r²SCANh predicts that Zn2TiO4 [Imma] has a formation energy per atom of -2.4 eV atom⁻¹. In experiments on Zn2TiO4 (Fd-3m), the formation enthalpy is -1650 kJ/mol, or -2.4426 eV/atom (298 K). r²SCAN+rVV10 predicts that Nd5Te7 [C2/m] has a formation energy per atom of -1.7 eV atom⁻¹. r²SCAN+rVV10 predicts that LiIn5S8 [F-43m] has a formation energy per atom of -0.9 eV atom⁻¹. r2SCAN meta-GGA predicts that Pt7Sn8TcS8 [P1] has a formation energy per atom of -0.6 eV atom⁻¹. HSE06+D3 predicts that CdBeS2 [I-42d] has a formation energy per atom of -0.9 eV atom⁻¹. r2SCAN meta-GGA predicts that orthorhombic MnNiGe [Pnma] has a formation energy per atom of -0.3 eV atom⁻¹. r2SCAN meta-GGA gives Gd2GeO5 [P21/c] a formation energy per atom of -3.1 eV atom⁻¹. r²SCAN+U gives Cs2O2 [Immm] (non-spin-polarized) a formation energy per atom of -1.2 eV atom⁻¹. As measured, Cs2O2 (Immm) has a formation enthalpy of -120.5 kcal/mol. r²SCAN+rVV10 gives BaCdCl4 [I4_1/a] a formation energy per atom of -2.2 eV atom⁻¹. r2SCAN meta-GGA gives MnFeAs [P-62m] a formation energy per atom of -0.2 eV atom⁻¹. HSE06 hybrid DFT gives Pr2Te4O11 [C2/c] a formation energy per atom of -1.8 eV atom⁻¹. r2SCAN meta-GGA predicts that Cu2NiO2 [C2/c] has a formation energy per atom of -0.6 eV atom⁻¹. r2SCAN meta-GGA predicts that Ta2Pd3 [I4/mmm] has a formation energy per atom of -0.3 eV atom⁻¹. r2SCAN meta-GGA gives BaSeO3 [P21/m] a formation energy per atom of -2.1 eV atom⁻¹. In the lab, it shows a formation enthalpy of -1041 kJ/mol. r2SCAN meta-GGA gives Ba7Hg31 [P-6m2] a formation energy per atom of -0.4 eV atom⁻¹. r2SCAN meta-GGA predicts that NaRhBi [Pnma] has a formation energy per atom of -0.3 eV atom⁻¹.